1. rocksalt GaN co-doped with 4.17% Mg on the cation sublattice and 4.17% O on the anion sublattice, stress-free, one quasi-random Ga46Mg2N46O2 cell: DFT (LDA) (remark: not checked against measurements) unit-cell dimension a 4.186 Å
2. Hg<sub>2</sub>Ca (#191): RPBE length of lattice vector a 5.083 Å, c-axis length 3.731 Å; vs experimental value: a = 4.887, c = 3.573 Å (AlB2 type)
3. rs-GaN with 33.3 cation% Sc, stress-free, one quasi-random Ga32Sc16N48 cell: DFT (LDA) unit-cell dimension a 4.277 Å
4. epsilon-dititanium nitride (#136): DFT-PBEsol length of lattice vector a 4.9025 Å, c-axis length 3.0034 Å; vs experimental value: a = 4.945, c = 3.034 Å (rutile)
5. Ga<sub>0.75</sub>Sc<sub>0.25</sub>N:Y (8.33 cat%), layered hexagonal structure with the layers fixed flat, stress-free, one quasi-random Ga32Sc12Y4N48 cell: DFT-PBEsol (remark: not checked against measurements) unit-cell dimension a 3.476 Å, unit-cell parameter c 4.596 Å
6. rutile TiO<sub>2</sub> supercell (8 formula units) with 1 Be and 1 W substituting for Ti atoms, lowest arrangement found, stress-free, space group P1, the ideal rutile cell's axes a ≤ b: DFT-PBEsol (remark: not checked against measurements; the rutile cell is partly reconstructed) length of lattice vector a 4.603 Å, b lattice parameter 4.689 Å, c-axis length 2.922 Å, volume per formula unit 31.54 Å³, largest departure of a unit-cell angle from 90° 0.6 °
7. wurtzite ZnO with Mg on 33.3% of the cation sites, stress-free, one quasi-random Zn32Mg16O48 cell: DFT-r2SCAN (remark: not checked against measurements) unit-cell dimension a 3.247 Å, unit-cell parameter c 5.174 Å
8. AlN:Ca,Si (8.33 and 8.33 cat%, respectively), layered hexagonal structure with the layers fixed flat, clamped to the wurtzite phase's (0001) plane at +2% biaxial strain, one quasi-random Al40Ca4Si4N48 cell: DFT (LDA) (remark: not checked against measurements) unit-cell dimension a 3.186 Å, unit-cell parameter c 4.310 Å
9. Pca2₁ Hf<sub>0.5</sub>Zr<sub>0.5</sub>O<sub>2</sub> with 6.25% Ti on the cation sites, (111) film at -2% biaxial strain, one quasi-random Hf15Zr15Ti2O64 cell: DFT-r2SCAN (remark: not checked against measurements) unit-cell dimension a 5.210 Å, unit-cell parameter b 4.996 Å, unit-cell parameter c 5.031 Å
10. zb-Al<sub>0.75</sub>Sc<sub>0.25</sub>N:Ge with Ge on 6.25% of cation sites and compensating cation vacancies on 2.08%, stress-free, one quasi-random Al32Sc12Ge3N48 cell: r2SCAN+rVV10 (remark: not checked against measurements) unit-cell dimension a 4.500 Å
11. perovskite-phase LaAlO<sub>3</sub>, (110) film at -2% biaxial strain, space group Imma, pseudocubic axes a ≤ b: DFT (LDA) (remark: not checked against measurements) length of lattice vector a 3.738 Å, b lattice parameter 3.738 Å, c-axis length 3.673 Å, volume per formula unit 51.31 Å³, mean interoctahedral B–X–B bond angle 169.3 °, largest departure of a unit-cell angle from 90° 2.0 °
12. GaRhZr (#189): DFT-r2SCAN length of lattice vector a 7.195 Å, c-axis length 3.396 Å; vs experimental value: a = 7.214, c = 3.367 Å (X-ray diffraction)
13. rocksalt Al<sub>0.75</sub>Sc<sub>0.25</sub>N co-doped with 2.08% Zn on the cation sublattice and 2.08% O on the anion sublattice, stress-free, one quasi-random Al35Sc12ZnN47O cell: DFT-PBEsol (remark: not checked against measurements) unit-cell dimension a 4.176 Å
14. w-Ga<sub>0.75</sub>Sc<sub>0.25</sub>N:Y with Y at 16.7% of cation sites, stress-free, one quasi-random Ga28Sc12Y8N48 cell: DFT-r2SCAN (remark: not checked against measurements) unit-cell dimension a 3.397 Å, unit-cell parameter c 5.220 Å
15. (10-10)-plane 180° domain wall of wz-Al<sub>0.500</sub>Mg<sub>0.250</sub>Ti<sub>0.250</sub>N, the zigzag inversion boundary IDB*, one random arrangement of 216 sites: r2SCAN+rVV10 a-axis length of the single-domain crystal 3.234 Å, c<sub>single</sub>-domain 4.982 Å
16. RuTi (Pm-3m): DFT-r2SCAN length of lattice vector a 3.066 Å; vs experimental value: a = 3.06 Å (CsCl type)
17. orthorhombic Pca2_1 HfO<sub>2</sub>:Al (6.25% of cation sites) with compensating vacancies on 1.56% and additional uncompensated vacancies on 3.12% of the O sites, stress-free, one quasi-random Hf30Al2O61 cell: DFT-HSE06 (remark: not checked against measurements) unit-cell dimension a 5.225 Å, unit-cell parameter b 5.005 Å, unit-cell parameter c 5.028 Å
18. wurtzite ZnO with Li on 8.33% of the cation sites and compensating vacancies on 4.17% of the O sites, stress-free, one quasi-random Zn44Li4O46 cell: DFT (LDA) (remark: not checked against measurements) unit-cell dimension a 3.190 Å, unit-cell parameter c 5.160 Å
19. Zn-doped Al<sub>0.67</sub>Sc<sub>0.33</sub>N in the planar-constrained layered hexagonal phase (18.8% cation substitution, compensating vacancies at 6.25% of N sites), stress-free, one quasi-random Al23Sc16Zn9N45 cell: r2SCAN+rVV10 (remark: not checked against measurements) unit-cell dimension a 3.481 Å, unit-cell parameter c 4.297 Å
20. perovskite-phase BaTiO<sub>3</sub>, (110) film clamped to the lattice of SrRuO3, space group Amm2, pseudocubic axes a ≤ b: r2SCAN+rVV10 (remark: not checked against measurements) length of lattice vector a 3.989 Å, b lattice parameter 3.989 Å, c-axis length 3.910 Å, volume per formula unit 62.16 Å³, mean interoctahedral B–X–B bond angle 173.2 °, largest departure of a unit-cell angle from 90° 2.3 °
21. La/V co-substituted rutile TiO<sub>2</sub> (1 La and 1 V per 8 f.u., each replacing one Ti), lowest arrangement found, stress-free, space group P1, the ideal rutile cell's axes a ≤ b: DFT (LDA) (remark: not checked against measurements; the rutile cell is partly reconstructed) length of lattice vector a 4.781 Å, b lattice parameter 4.801 Å, c-axis length 3.051 Å, volume per formula unit 34.69 Å³, largest departure of a unit-cell angle from 90° 7.8 °
22. L12 Al3Lu (Pm-3m): DFT-r2SCAN length of lattice vector a 4.160 Å; vs experimental value: a = 4.186 Å
23. wurtzite-structure AlN containing 16.7 at.% zinc and 16.7 at.% zirconium relative to total cations, (0001) film at -3% biaxial strain, one quasi-random Al32Zn8Zr8N48 cell: DFT-r2SCAN (remark: not checked against measurements) unit-cell dimension a 3.128 Å, unit-cell parameter c 5.200 Å
24. AlN:Lu (41.7 cat%), layered hexagonal structure with the layers fixed flat, stress-free, one quasi-random Al28Lu20N48 cell: r2SCAN+rVV10 (remark: not checked against measurements) unit-cell dimension a 3.545 Å, unit-cell parameter c 4.485 Å
25. rock salt ZnO with Ca on 8.33% of the cation sites, stress-free, one quasi-random Zn44Ca4O48 cell: DFT-r2SCAN (remark: not checked against measurements) unit-cell dimension a 4.312 Å
26. Sn<sub>7</sub>Ir<sub>5</sub> (#107): DFT-r2SCAN length of lattice vector a 8.580 Å, c-axis length 6.501 Å
27. disordered A1 (fcc) phase of Cu<sub>0.667</sub>Zn<sub>0.333</sub>: DFT-r2SCAN a-axis length 3.647 Å, mean d(Cu-Cu) 2.571 Å, mean Cu-Zn bond length 2.574 Å, mean d(Zn-Zn) 2.638 Å
28. wurtzite Al0.67Sc0.33N with As on 4.17% of the anion sites, stress-free, one quasi-random Al32Sc16N46As2 cell: DFT-HSE06 (remark: not checked against measurements) unit-cell dimension a 3.289 Å, unit-cell parameter c 5.081 Å
29. polar orthorhombic (Pca21) ZrO2 with Lu on 6.25% of the cation sites and Nb on 6.25% of the cation sites, stress-free, one quasi-random Zr28Lu2Nb2O64 cell: DFT-PBEsol (remark: not checked against measurements) unit-cell dimension a 5.257 Å, unit-cell parameter b 5.051 Å, unit-cell parameter c 5.073 Å
30. a (100) superlattice of rutile TiO2 and GeO2, 2 and 1 cation planes in turn, stress-free, space group Pnnm, the ideal rutile cell's axes: DFT-PBEsol (remark: not checked against measurements) length of lattice vector a 4.551 Å, b lattice parameter 4.549 Å, c-axis length 2.914 Å, volume per formula unit 30.16 Å³
31. polar orthorhombic (Pca21) HfO2 with La on 6.25% of the cation sites, Si on 3.12% of the cation sites and compensating vacancies on 1.56% of the O sites, stress-free, one quasi-random Hf29La2SiO63 cell: r2SCAN+rVV10 (remark: not checked against measurements; a more distorted form of the stress-free polar phase is lower) unit-cell dimension a 5.268 Å, unit-cell parameter b 5.061 Å, unit-cell parameter c 5.087 Å
32. layered hexagonal (held flat) Al0.67Sc0.33N with Si on 6.25% of the cation sites and compensating vacancies on 2.08% of the cation sites, stress-free, one quasi-random Al28Sc16Si3N48 cell: DFT-PBEsol (remark: not checked against measurements) unit-cell dimension a 3.418 Å, unit-cell parameter c 4.283 Å